First-principles data

At the DD-RSH-CAM level, MnSiO3 (R-3) shows a calculated smallest direct gap of 7.188 eV and a largest spin moment on one atom of 4.434 μB. At the rMS-RPBEl level, HfPdAgZn (F-43m) shows an energy of formation of -0.37 eV/atom. According to PBEsol, ScAl2 (No. 191) has a density of states within about 0.2 eV of the Fermi level of 0.373 states/eV per atom, a mean Fermi velocity of 5.669 10⁵ m/s, a Drude plasma energy (mean over directions) of 4.519 eV, a Drude plasma energy (in the basal plane) of 3.632 eV, a Drude plasma energy (along c) of 5.905 eV and a resistivity times mean free path, ρλ (mean over directions) of 15.98 10⁻¹⁶ Ω m². According to LDA, InAl3N3As (No. 160) (+0.75% (0001) biaxial strain) has a density of states within about 0.2 eV of the Fermi level of 0.149 states/eV per atom, an energy relative to the unstrained cell of 0.968 meV/atom and a mean in-plane stress, positive in tension of 1.362 GPa. At the PET-OMat-S (machine-learned potential) level, Dy2Ni2Te (No. 187) shows an elastic constant C44 of 34.14 GPa, a Poisson's ratio (Hill average) of 0.357, a longitudinal speed of sound in a polycrystal of 3.621 km/s, a transverse speed of sound in a polycrystal of 1.708 km/s and an elastic Debye temperature of 203.3 K. At the HSE06 level, zinc thioaluminate (No. 111) (in the ZnAl2Se4 lattice) shows a calculated band gap of 3.30 eV. In the lab, unstrained ZnAl2S4 (Fd-3m) shows a band gap of 3.5 eV (single crystal, 300 K, optical absorption edge). According to PET-OMAD-S (machine-learned potential), ordered Ge0.5Si0.5O2 (No. 20) has a volume of 14.6 Å³/atom. At the LDA level, Os2O5 (No. 12) shows a density of states within about 0.2 eV of the Fermi level of 0.353 states/eV per atom. According to HSE06, FrCsRb2Pt2H4 (Amm2) has a highest zone-centre vibration of the computed cell of 1964 cm⁻¹ and an energy of mixing from Fr3CsPt2H4 and CsRb3Pt2H4 in the Amm2 structure of 3.156 meV/atom. According to TM, PtSeO4 (No. 82) has a hole mass (harmonic mean over directions) of 2.428 m_e. According to MS-PBEl, CsTlK2I4 (No. 10) has a mean electron mass of 0.68 m_e. At the HISS level, Pt2CuZn (No. 123) shows a lowest optical phonon at the zone centre (negative if imaginary) of 112.4 cm⁻¹. According to r2SCAN+D3(BJ), ordered Al0.25Ga0.75SeF (No. 156) (in the AlGa3S4F4 lattice) has a lowest optical phonon at the zone centre (negative if imaginary) of 54.88 cm⁻¹. According to HSE06+BSE, MgLu2GeO6 (No. 146) ((0001)-plane biaxial strain: +2.4%, cell clamped out of plane) has a refractive index at 589 nm with excitons of 2.063. According to PBEsol+D3, SrCa2Ga4 (No. 71) has an energy of formation of -0.51 eV/atom. At the PET-OMat-S (machine-learned potential) level, AgCuHgSiS4 (No. 82) shows a volume of 21.2 Å³/atom.